Calculations on FeMo in No. 67 with EAM (force field) yield a volume per atom of 13.9 A^3/atom. With SevenNet-l3i5 (machine-learned potential), we obtain for CoGe₂Ni₃Si₂ in No. 6 (+1.5% biaxial strain in the (001) plane) a volume per atom of 12.9 A^3/atom. Calculations on O₃ScY in No. 161 with PBEsol yield a volume per atom of 12.7 A^3/atom. With PBEsol, we obtain for LaNaO₆Pb₂ in No. 121 a volume per atom of 14.4 A^3/atom. Calculations on AuClP₂ in No. 63 (at 1.5 GPa) with PET-OMAD-S (machine-learned potential) (remark: doubtful: it relaxed to a cell whose proportions differ from the given one's by over 8%) yield a volume per atom of 19.5 A^3/atom. Calculations on ordered SnS₀.₂Te₀.₈ in No. 139 with AM05 yield a volume per atom of 30.3 A^3/atom. Calculations on InGaAsSb in R3m with PBE+D3(BJ) yield a volume per atom of 28.9 A^3/atom. Experimentally, CoFe (Pm-3m) has a volume of 11.66 Å³/atom (diffraction). With EAM (force field), we obtain for CoFe in No. 67 a volume per atom of 11.4 A^3/atom. With Tersoff (force field), we obtain for ordered Ge₀.₉Si₀.₁ in No. 119 a volume per atom of 22.3 A^3/atom. With Stillinger-Weber (force field), we obtain for Hg₂Te₃Zn in No. 44 a volume per atom of 31.8 A^3/atom. With PBE, we obtain for HfZr3S8 in Pmmm a volume per atom of 20.4 A^3/atom. Calculations on MoSSe in No. 187 with GFN1-xTB (tight binding) (remark: doubtful: it relaxed to a cell whose proportions differ from the given one's by over 8%) yield a volume per atom of 19.0 A^3/atom.